ZnCr2O4 (Fd-3m) was studied in HSE06, where its formation energy from the elements equals -2.21 eV per atom. Experimentally, it has a formation enthalpy of -1548.1 kJ/mol (298 K).
rhombohedral SbI3 (R-3) was studied in HSEsol, where its computed band gap equals 2.64 eV. When it is measured, the band gap is 2.1 eV (single crystal, 295 K, optical absorption).
Ni3(BO3)2 (Pnnm) was studied in r2SCAN, where its cohesive energy E_coh equals 5.76 eV per atom.
hexagonal close-packed Y was studied in r²SCAN0, where its unit cell dimension a equals 3.645 Å and its cell length c equals 5.918 Å. In experiments on Y (P63/mmc), a = 3.65, c = 5.73 Å (293 K).